Calculated properties

BaIrF6 (R-3m, No. 166), uniaxial strain ε = -1.5% along [11-20] by r²SCAN => volume 14.6 Å³ per atom [experiment: unstrained BaIrF6 (R-3): volume 14.38 Å³/atom (293 K, diffraction)]
MnFe2Pt2Pd (P4/mmm, No. 123) by PBEsol => volume 13.7 Å³ per atom
HfScAl (P63/mmc, No. 194) by TPSS => volume 20.1 Å³ per atom
TiMo3 (Immm, No. 71) by PBEsol => volume 15.2 Å³ per atom